First-principles data

crystal  space group  case  theory  computed energy band gap [eV]  experiment
HfMo3SSe5Te2  Pm  -  HSE06  0.00  -
KCaAs  P4/nmm  -  mBEEF  2.13  -
Pd2PtSn  P4/mmm  -  HSE06  0.00  -
M'-LuTaO4  P2/c  -  HSE06  5.79  -
LuTi2Ga4  I4/mmm  uniaxial strain ∥ [001]: +1.2%  PBEsol+DMFT  0.00  -
Na2Ga2SeTe3  C2  -  DD-RSH-CAM  2.84  -
ordered PbSe0.5Te0.5  P-3m1  -  TPSSh  1.46  PbSe0.5Te0.5 (alloy, Fm-3m): band gap = 0.3 eV (300 K, optical gap)
HfTe  I4_1md  -  PBEsol  0.00  -